First-principles data

* orthorhombic Ga2BP3 [Imm2, No. 44], pressurized to 5 GPa: DFT-r2SCAN cell volume per atom 16 Å^3/atom
* orthorhombic Ba2Ge [Pnma, No. 62], -1% strain applied along the [100] axis: DFT-PBE calculated band gap E_g 0.0 eV
* SnS2, sheet, +3% biaxial strain in its plane: DFT-PBEsol (remark: without LO-TO splitting) highest phonon wavenumber at q = 0 (without LO–TO splitting) 338 cm⁻¹
* tetragonal PbTiO3 [P4mm], +1% biaxial strain in the (001) plane, other dimensions held: GW (G0W0@LDA) calculated band gap E_g 3.5 eV
* PdNi3 [Fm-3m], at 6 GPa: DFT-PBE total magnetic moment per atom 0.5 μB per atom; vs measured: Ni0.75Pd0.25 (alloy, Fm-3m) at ambient pressure: saturation moment per atom 0.59 μB
* h-boron nitride, uniaxial [11-20] strain of +2.4%, laterally clamped: GFN1-xTB (tight binding) E_strain 13.29 meV/atom, uniaxial stress (tension positive) 18.85 GPa
* rhombohedral CsTlPb2F6 [R3, No. 146]: mBJ m_e* 0.88 m₀
* zinc-blende hafnium nitride: DFT-PBEsol (remark: without LO-TO splitting) highest phonon wavenumber at q = 0 (without LO–TO splitting) 513 cm⁻¹
* rhombohedral Na2Nb3S6 [R32, No. 155], +1% strain applied along the [0001] axis: DFT-PBEsol cell volume per atom 19 Å^3/atom
* Pt7Ni [P2/m], +2% biaxial strain in the (001) plane: DFT-PBEsol distance from nickel to the furthest atom in its first coordination sphere 2.799 Å, ε_⊥ (normal to the (001) plane) -2.028 %
* dhcp palladium: DFT-r2SCAN electronic DOS in a window of about ±0.2 eV centered on the Fermi energy 2.126 states/eV per atom, mean Fermi velocity ⟨v_F⟩ 2.363 10⁵ m/s, Hill shear modulus 25.38 GPa, VRH-averaged elastic modulus E 72.82 GPa, elastic stiffness constant C11 220.9 GPa, elastic stiffness constant C12 194.8 GPa; vs measured: Pd (Fm-3m): shear modulus 48.1 GPa (293 K), Young's modulus 117 GPa (cold worked)
* hexagonal Hf3P2S3 [P-62m, No. 189], +0.5% equibiaxial strain in (0001): DFT-PBE cell volume per atom 20 Å^3/atom
* trigonal SnBiF [P3m1, No. 156]: DFT-PBE (remark: doubtful) mean Fermi velocity ⟨v_F⟩ 6.741 10⁵ m/s
* hexagonal TiCoGe [P-62m, No. 189], +2.4% biaxial (11-20) strain at constant perpendicular cell length: PET-OMat-S (machine-learned potential) E_strain 17.39 meV/atom, mean in-plane normal stress in the tension-positive convention 7.958 GPa
* Hf2SSe2Te, two-dimensional (2D) nanosheet, +1.6% in-plane biaxial strain: DFT-PBEsol (remark: doubtful) electronic DOS in a window of about ±0.2 eV centered on the Fermi energy 0.073 states/eV per atom
* monoclinic ordered Ga1.5Al0.5O3 [Cm, No. 8], -2.4% strain applied along the [010] axis: GFN1-xTB (tight binding) E_strain 3.172 meV/atom, uniaxial stress (tension positive) -3.880 GPa